Calculated properties

formula; space group; case; functional; remark; result; experimental value
CaF2-type nickel disilicide; -; uniaxial [110] strain of -1%; GFN1-xTB (tight binding); -; volume per atom 15.1 Å^3/atom; unstrained NiSi2 (Fm-3m): volume 13.17 Å³/atom (diffraction)
orthorhombic HfGeSi2O8; Pmmm; under 10 GPa; MACE-MPA-0+D3(BJ) (machine-learned potential); -; volume per atom 9.1 Å^3/atom; -
A15 HgTi3; Pm-3n; -; RPBE; -; DOS within ~0.2 eV of EF 0.855 states/eV per atom; -
BC2N; P2221; at 2 GPa; HSE06@PBE; -; calculated band gap 3.37 eV; BC2N (phase not stated) at ambient pressure: band gap 2.0 eV
rhombohedral sodium bismuthate; R3c; relaxed from the Cc phase; r²SCAN; -; relative energy vs. the R-3c polymorph -6.98 meV atom⁻¹; -
monoclinic ordered Ge0.5Si0.5O2; C2; uniaxial [001] strain of +3%; rigid-ion Morse (force field); doubtful; "total energy per atom referenced to zero strain 2.241 meV atom⁻¹; tension-positive uniaxial stress 1.453 GPa"; -
InBi2SbS6; -; sheet; GLLB-SC; -; calculated minimum vertical band gap 2.149 eV; -
ZrSi5N8; I-4; -; GFN1-xTB (tight binding); -; volume per atom 11.0 Å^3/atom; -
orthorhombic yttrium tantalate; Cmmm; -; PBE; doubtful: it includes the strain energy of another functional's geometry; heat of formation -3.13 eV/atom; YTaO4 (M' monoclinic, P2/c): formation enthalpy -2067 kJ/mol (powder, 298 K, oxide melt solution calorimetry with literature oxide enthalpies)
tetragonal Co2LiF6; P4_2nm; -; PBE+U; -; volume per atom 11.2 Å^3/atom; -
chromium triiodide; -; sheet, biaxial in-plane strain ε = +0.75%; PBE; -; IP 5.47 eV; -
TaNbCo6; P4/mmm; -; MACE-MPA-0 (machine-learned potential); -; volume per atom 12.2 Å^3/atom; -